compound	space group	system	theory	remark	result	experiment
Ba₅V₃Cr₂O₁₅	#8	-	DFT (r2SCAN)	-	largest spin moment on one atom 2.720 μB	-
pyrophanite (MnTiO₃)	#148	-	DFT (r2SCAN)	-	largest spin moment on one atom 4.435 μB	ordered moment 4.55 μB (trigonal, for Mn, 4.2 K)
K₃Fe₂F₉	#190	-	PBE+U	-	largest spin moment on one atom 4.390 μB	-
SrMgFeF6	P-31c	-	PBE+U	-	largest spin moment on one atom 3.780 μB	-
Hf₉Re₃MnP	#194	-	DFT-PBE	-	largest spin moment on one atom 1.240 μB	-
VTiNbO₆	#8	-	revPBE	-	largest spin moment on one atom 1.345 μB	-
CaFe₄P₂	#136	-	DFT-PBE	-	largest spin moment on one atom 0.950 μB	-
MnAl₂Te₄	#121	+5.4% [001]/[100] shear strain	HSEsol	-	largest spin moment on one atom 4.430 μB	-
FeSbO₄	#22	biaxial ε_∥ = +2.4%, (100) plane	LDA+U	-	largest spin moment on one atom 4.026 μB	-
Ba₄Zr₃MnO₁₂	#123	-	PBE+U	-	largest spin moment on one atom 3.610 μB	-
AuFeV₂O₇	#5	-	DFT-PBE	-	largest spin moment on one atom 3.735 μB	-
Bi₂CoAlO₆	#25	-2.4% (001) biaxial strain, out-of-plane dimension fixed	rev-vdW-DF2	not the ground state	largest spin moment on one atom 2.816 μB; energy relative to the unstrained cell 16.43 meV/atom; mean in-plane stress, positive in tension -8.715 GPa	-
Rb2MnF6	Fm-3m	-	DFT-PBEsol	-	largest spin moment on one atom 2.692 μB	-
AlBi2FeO6	R3	-	DFT-PBE	-	largest spin moment on one atom 3.957 μB	-
cubic SrMnO₃	-	-	DFT (r2SCAN)	not the ground state	largest spin moment on one atom 2.717 μB	ordered moment 2.6 μB (for Mn, 77 K, neutron diffraction)
NdGeSi	Imma	-4.5% biaxial strain in the (001) plane, other dimensions held	DFT-PBE	-	largest spin moment on one atom 3.040 μB; mean in-plane stress, positive in tension -7.260 GPa	-
CuMn2AsSe4	Cm	-	mBJ	-	largest spin moment on one atom 4.177 μB	-
MnNBr	P-6m2	at 3 GPa	rVV10	not the ground state	largest spin moment on one atom 4.277 μB	-
PtFeSn₂O₆	#65	-	PBE+U	-	largest spin moment on one atom 3.770 μB	-
CuCrO₂	#12	-	hybrid DFT (HSE06)	-	largest spin moment on one atom 2.842 μB	CuCrO2 (R-3m): ordered moment 2.8 μB (single crystal, for Cr, 5 K, neutron diffraction)
CoCl₂	-	2D form	RPBE	-	largest spin moment on one atom 2.496 μB	-
A-type Dy₂O₃	-	-	DFT (r2SCAN)	-	largest spin moment on one atom 4.833 μB	-
BaYNiO4	Pnma	-	PBE+U	-	largest spin moment on one atom 1.410 μB	-
CsCoAs₃O₉	#1	-	DFT (r2SCAN)	-	largest spin moment on one atom 2.720 μB	-